Calculated properties

Q: What does SCAN give for HgGeSe2 (Pmn2_1, no. 31) (remark: doubtful: it relaxed to a cell whose proportions differ from the given one's by over 8%)?
A: The calculated smallest direct gap is 0.886 eV.

Task: estimate the DFT-LDA result for YScAlN3 (I4mm).
Answer: calculated smallest direct gap 0.471 eV

Task: estimate the HSE06@PBE result for tetragonal SrZrO3.
Answer: calculated smallest direct gap 5.616 eV

Q: What does GGA-PBE give for LuSbPNF2 (Pm) (+0.8% biaxial strain in the (010) plane) (remark: doubtful: the gap is so narrow that the bands may be crossed or inverted)?
A: The calculated smallest direct gap is 0.134 eV.

Q: What does HSE06@PBE give for LaYNb2O8 (C2, no. 5)?
A: The calculated smallest direct gap is 5.729 eV.

Task: estimate the PBE+D3(BJ) result for KAgBr2 (P-3m1, no. 164) (at 2 gigapascals).
Answer: calculated smallest direct gap 2.279 eV

Task: estimate the HSE06@PBE result for Ca3BN3 (P4/mmm, no. 123) (uniaxially strained by +0.75% along [100]).
Answer: calculated smallest direct gap 1.590 eV

Q: What does DFT-LDA give for HfZrTi2O8 (Amm2, no. 38)?
A: The calculated smallest direct gap is 2.341 eV.

Q: What does HSE06@PBE give for Sr2HfSnO6 (P4/mmm, no. 123)?
A: The calculated smallest direct gap is 4.497 eV.

Q: What does HSE06@PBE give for Pb3S2Se (I4/mmm) (+1.5% uniaxial strain along [001], other dimensions held)?
A: The calculated smallest direct gap is 0.769 eV.

Task: estimate the HSE06@PBE result for Zn2As3I (C2/c, no. 15) (uniaxially strained by +0.75% along [010]).
Answer: calculated smallest direct gap 1.886 eV

Q: What does DFT-LDA give for NaGaSi2O6 (C2/c)?
A: The calculated smallest direct gap is 4.139 eV.

Q: What does GLLB-SC give for HfPtS4 (P2/m, no. 10) (+1.6% equibiaxial strain in (100))?
A: The calculated smallest direct gap is 1.410 eV.

Task: estimate the HSE06@PBE result for CaCN2 (R-3m, no. 166) (uniaxial [11-20] strain of +2.4%, laterally clamped).
Answer: calculated smallest direct gap 5.414 eV

Task: estimate the HSE06 hybrid DFT result for Y2ScInN4 (P2/m, no. 10).
Answer: calculated smallest direct gap 1.845 eV

Q: What does GGA-PBEsol give for LiSbOSe (R3m)?
A: The calculated smallest direct gap is 1.888 eV.

Task: estimate the HSE06@PBE result for ZrSi5N8 (Pm, no. 6) (-1.6% equibiaxial strain in (100)).
Answer: calculated smallest direct gap 3.983 eV

Q: What does vdW-DF-cx give for Pb2SSe (R-3m, no. 166)?
A: The calculated smallest direct gap is 0.449 eV.
In experiments on PbS0.5Se0.5 (alloy, Fm-3m), the band gap is 0.33 eV (300 K).

Task: estimate the rev-vdW-DF2 result for SnGeSeTe (Pm, no. 6) (uniaxially strained by -0.8% along [010]).
Answer: calculated smallest direct gap 0.599 eV

Q: What does PBE0@PBE give for Ge2Si3 (Cm) (-2% biaxial strain in the (010) plane)?
A: The calculated smallest direct gap is 1.957 eV.

Task: estimate the GW (G0W0 from PBE) result for ZrO2 (P42/nmc).
Answer: calculated smallest direct gap 5.590 eV
Measurements on ZrO2 (tetragonal, P42/nmc) find a smallest direct gap of 5.87 eV (film, nanostructure, 5 nm layers in Al2O3 nanolaminate, Al2O3 absorption subtracted, optical transmission and reflection).

Task: estimate the PBEsol0 result for Ba3In2O6 (I4/mmm).
Answer: calculated smallest direct gap 3.464 eV

Q: What does r2SCAN meta-GGA give for SnSi5Ge6 (Pm, no. 6)?
A: The calculated smallest direct gap is 0.568 eV.

Q: What does PBE+D3(BJ) give for Si3Ge3N8 (R3, no. 146) (uniaxial [0001] strain of +4.5%, laterally clamped)?
A: The calculated smallest direct gap is 2.407 eV.